Within rVV10, MoSSe₃Sn (space group Pm, No. 6) is found to have an E_form of -0.4 eV/atom.
Within r²SCAN, CHf₂Mg₂ (space group R3̄m, No. 166) is found to have an average volume per atom of 20 Å³/atom.
Within MN15-L, GaInMo₂O₈ (space group Imm2, No. 44) (at p = 2.5 GPa) is found to have a magnetic moment per atom of 0.2 μB per atom.
BaO₄Ru (space group I4₁/amd, No. 141) was studied in r²SCAN, where its magnetic moment per atom equals 0.0 μB per atom.
N₆WZr₃ (space group Cmc2₁, No. 36) was studied in r²SCAN, where its length of lattice vector a equals 8.597 Å, its unit cell dimension b equals 10.94 Å, its cell parameter along the c axis equals 5.326 Å, its density equals 7.182 g/cm^3 and its average nearest-neighbour interatomic distance equals 1.987 Å.
Within GGA-PBEsol, AgGaIrZn (space group F4̄3m, No. 216) is found to have a bulk elastic modulus of 172 GPa.
Within LDA, AgCo₂Ti₂ (space group P4/mbm, No. 127) (using the Hf₂Co₂Ag cell parameters) is found to have a DOS near EF (about ±0.2 eV) of 1.015 states/eV per atom.
Ba₃O₂P₂Te₆ (space group P3̄m1, No. 164) was studied in r²SCAN, where its average volume per atom equals 35 Å³/atom.
HfS₅SeSn₂ (space group Cm, No. 8) was studied in r²SCANh, where its calculated minimum direct band gap equals 1.915 eV.
Se₂Si (space group P2₁/c, No. 14) was studied in r²SCAN+D3(BJ), where its average volume per atom equals 27 Å³/atom. Experimentally, Se2Si (Ibam) has a volume of 28.28 Å³/atom (diffraction).
Within optB88-vdW, L10 MnRh (space group P4/mmm, No. 123) (using the VRh cell parameters) is found to have a magnetic moment per atom of 1.5 μB per atom.
Br₄Si (space group I4̄3m, No. 217) (at p = 0.5 GPa) was studied in HSE06+BSE, where its binding energy E_bind of the lowest momentum-direct exciton equals 1.801 eV, its energy of the first bright exciton equals 4.485 eV and its n_BSE(589 nm) equals 1.842.
Within MACE-MPA-0 (machine-learned potential), TlSe-type InGaTe2 (space group I4/mcm) (+3% uniaxial strain along [100]) is found to have an E(ε) − E(0) of 1.857 meV atom⁻¹ and a uniaxial stress (+ tensile, − compressive) of 0.618 GPa.
CGa₃Nb₅ (space group P6₃/mcm, No. 193) was studied in r²SCAN, where its average volume per atom equals 15 Å³/atom.
3R-AgGaO₂ (biaxial ε∥ = +2.25%, (0001) plane) was studied in MVS (remark: doubtful), where its hole conductivity effective mass (directional harmonic mean) equals 1.189 mₑ.
Se₄V₂Zn (space group C2/m, No. 12) was studied in LDA, where its DOS near EF (about ±0.2 eV) equals 0.541 states/eV per atom.